Computed values

DFT-PBEsol predicts that an isolated sheet of SnO2 (tin dioxide) has a calculated bandgap of 2.8 eV.
DFT (LDA) predicts that hexagonal diamond Si (P63/mmc) has a V/N of 20 Å³/atom. In experiments on Si (Fd-3m), the volume is 20.02 Å³/atom (300 K, diffraction).
DFT-PBEsol predicts that Ag2ZnC4N4S4 (C2/c, No. 15) (under uniaxial strain of +1.5% in the [100] direction) has a first-shell C bond distance (max.) of 1.178 angstrom and a strain averaged over the two transverse directions of -0.710 %.
DFT-PBE predicts that Cs2Mn3N2Se (P6/mmm, No. 191) (remark: not the ground state) has a calculated bandgap of 0.0 eV.
DFT-PBEsol gives ordered Al0.5Ga1.5O3 (R3, No. 146) (remark: doubtful: it includes the strain energy of another functional's geometry) a formation energy of -2.2 eV/atom.
DFT-r2SCAN gives W5Mo2C7 (Cm, No. 8) (under uniaxial strain of +1.2% in the [001] direction) a unit cell dimension a of 7.567 angstrom, a b of 2.904 angstrom, a cell length c of 13.34 angstrom, a calculated density of 13.54 g cm⁻³, a mean nearest-neighbour distance of 2.192 angstrom and a distance from carbon to the closest atom in its first coordination shell of 2.189 angstrom.
r2SCAN+D3(BJ) predicts that In3AlAs4 (Pmm2) has a modulus of rigidity (Hill average) of 32.84 GPa, a Young's modulus (Voigt–Reuss–Hill average) of 84.30 GPa, a polycrystalline Poisson's ratio ν (Hill average) of 0.284, a Vickers hardness (empirical model) of 4.959 GPa and a longitudinal sound velocity vl (polycrystalline) of 4.548 km/s.
DFT-PBEsol gives GaAl11 (Amm2, No. 38) ([010]–[001] shear strain: +3.38%) a mean nearest-neighbour distance of 2.783 angstrom, a distance from aluminum to the closest atom in its first coordination shell of 2.778 angstrom and a first-shell Al bond distance (max.) of 2.899 angstrom.
DFT (LDA) predicts that hexagonal boron nitride has an electron effective mass m* of 0.48 m_0.
RPBE predicts that an isolated sheet of VS2 (vanadium disulfide) (uniaxial strain of +3% in the sheet plane, transverse to the shortest primitive vector, no Poisson relaxation) has a work function φ of 5.8 eV.
DFT-PBEsol predicts that TiMoCo4 (F-43m, No. 216) has a V/N of 12 Å³/atom.
DFT-PBE predicts that ordered PdSi0.25Ge0.75 (Pm, No. 6) has a V/N of 16 Å³/atom.
PBE+D3(BJ) gives CdHgPCl (Pmm2, No. 25) ((010) biaxial strain, ε∥ = +2.4%, ε⊥ = 0) a strain energy of 7.011 meV per atom and an average of the two in-plane principal stresses (tension taken as positive) of 1.559 GPa.
rSCAN predicts that WNi (P4/mmm, No. 123) (+1.6% biaxial strain parallel to (001)) has a density of states N(E) averaged over approximately EF ± 0.2 eV of 0.816 states/eV per atom, a mean Fermi speed of 4.347 10⁵ m/s and an average of the two in-plane principal stresses (tension taken as positive) of 6.374 GPa.
DFT-PBE predicts that ordered Zr0.5Ti0.5H2 (C2/m, No. 12) (-1% biaxial strain parallel to (001)) has a DOS at the Fermi level of 0.321 states/eV per atom, a strain energy of 0.750 meV per atom and an average of the two in-plane principal stresses (tension taken as positive) of -1.166 GPa.
DFT (LDA) predicts that K2O6BrCl (R3m) (+2.4% uniaxial strain along [1-100]) has a hole conductivity effective mass (directional harmonic mean) of 2.447 m_0.
PET-OMAD-S (machine-learned potential) gives CuPt-ordered In0.5Ga0.5As (-1.5% biaxial strain parallel to (0001)) a V/N of 25 Å³/atom.
DFT-PBEsol gives an isolated sheet of RuFeBr6 (+1.6% in-plane biaxial strain) (remark: doubtful) a work function φ of 5.8 eV.
DFT-PBE gives LiBiO3 (R-3c) a calculated smallest direct gap of 0.780 eV. In the lab, LiBiO3 (Pccn) shows a band gap of 1.63 eV.
DFT-PBEsol gives Al6Sb5As (Pm) (+3% uniaxial strain along [100]) a first-shell Al bond distance (max.) of 2.742 angstrom and a strain averaged over the two transverse directions of -0.759 %.
MACE-MPA-0+D3(BJ) (machine-learned potential) gives CuAgAl2Se4 (I-4, No. 82) (-1% biaxial strain parallel to (001)) a strain energy of 0.778 meV per atom and an average of the two in-plane principal stresses (tension taken as positive) of -0.566 GPa.
DFT-PBE gives an isolated sheet of PbPS3 (at the lattice parameters of SnPS3) a calculated smallest direct gap of 2.217 eV.
DFT-PBEsol predicts that perovskite BaZrS3 (Pnma) (+3% biaxial strain in the (100) plane) has a V/N of 24 Å³/atom.
GFN1-xTB (tight binding) gives In2Ga2AlAs5 (Cm) (+0.5% uniaxial strain along [001]) a uniaxial stress (+ tensile, − compressive) of 0.222 GPa.